Hf5ZrC2P2 in Amm2, (100) in-plane biaxial strain of -1.5% by r2SCAN -> volume 16 Å³/atom
HfTaO4 in C2/m by PBEsol -> volume 14 Å³/atom
Hf5P4 in I4/m by PET-OMAD-S (machine-learned potential) -> volume 20 Å³/atom
YPt2B2C in I4/mmm, ε_[001] = +1%, uniaxial by r2SCAN+SOC -> volume 13 Å³/atom
LaYAl2O6 in Imm2, -0.8% uniaxial strain along [100] by PET-OMat-S (machine-learned potential) -> volume 11 Å³/atom
SrCuSF in P4/nmm, ε_[001] = -3.6%, uniaxial by PBEsol+D3(BJ) -> volume 16 Å³/atom; vs experiment: unstrained SrCuSF (P4/nmm): volume 16.94 Å³/atom (diffraction)
GaBN2 in P3m1 by r2SCAN -> volume 9 Å³/atom
Ge2Zn2S3Te in Cm by PBEsol -> volume 21 Å³/atom
Ba3Sc2Bi4 in C2/m, (100) in-plane biaxial strain of +1.5% by PET-MAD-S 1.6+D3(BJ) (machine-learned potential) -> volume 40 Å³/atom
Mn3Sn2S2 in R-3m by SCAN (remark: doubtful: it relaxed to a cell whose proportions differ from the given one's by over 8%) -> volume 19 Å³/atom
Y2CBrCl in P1 by r2SCAN+D3(BJ) -> volume 23 Å³/atom
Ru2Al3 in I4/mmm, ε_[100] = +1.5%, uniaxial by PBEsol -> volume 14 Å³/atom
Cd2Hg4Se3S3 in P1 by Stillinger-Weber (force field) -> volume 26 Å³/atom
Ta4Re in I4/m, 15 GPa by PET-OMAD-S (machine-learned potential) -> volume 16 Å³/atom
HfTi3CrC5 in R3m by OFR2 -> volume 10 Å³/atom
B5AlP5As in P3m1 by GFN1-xTB (tight binding) -> volume 14 Å³/atom
CoNi5 in Amm2 by EAM (force field) -> volume 11 Å³/atom
C6H14N4O6 in P21/c, +1.5% biaxial strain in the (100) plane by PET-MAD-S 1.6+D3(BJ) (machine-learned potential) -> volume 9 Å³/atom; vs experiment: unstrained C6H14N4O6 (P21/c): volume 9.43 Å³/atom (297 K, diffraction)
La2TiZnSb2O2 in P-4m2 by r2SCAN -> volume 22 Å³/atom
Cd5SSeTe3 in Cm, (001) in-plane biaxial strain of +1.5% by Stillinger-Weber (force field) -> volume 31 Å³/atom
LiPd2VO4 in P4/nmm by PBE+U -> volume 12 Å³/atom
SiSn in P63mc, +3% biaxial strain in the (0001) plane by PET-OMAD-S (machine-learned potential) -> volume 28 Å³/atom
Ta3W2Mo in Cmmm, (100) in-plane biaxial strain of -0.5% by r2SCAN -> volume 17 Å³/atom
Hf3ZrS6Se2 in C2/m by r2SCAN+rVV10 -> volume 23 Å³/atom
CoPt3Ni2Si3 in Imm2, +1.5% uniaxial strain along [001] by r2SCAN -> volume 13 Å³/atom
ordered Ta2.5Nb2.5Mn in Pmm2, Pmm2 chemical order, 41% hetero-pairs by r2SCAN -> volume 17 Å³/atom
Pb3WO6 in Fm-3m, at 3 GPa by PBEsol -> volume 15 Å³/atom
Ca2MgRhO6 in R-3, -3.6% biaxial strain in the (0001) plane by PBEsol (remark: not the ground state; doubtful) -> volume 11 Å³/atom
Mn2CrIr2CuGa2 in P-4m2 by MACE-MPA-0 (machine-learned potential) -> volume 14 Å³/atom
Ba3Cu6SiGe2 in C2/m, +1.5% biaxial strain in the (001) plane by r2SCAN -> volume 22 Å³/atom
MnFe3Co2Ni2 in Amm2, 15 GPa by MACE-MPA-0 (machine-learned potential) -> volume 11 Å³/atom
HfTi2Zn2Al2 in C2/m by PET-MAD-S 1.6 (machine-learned potential) -> volume 16 Å³/atom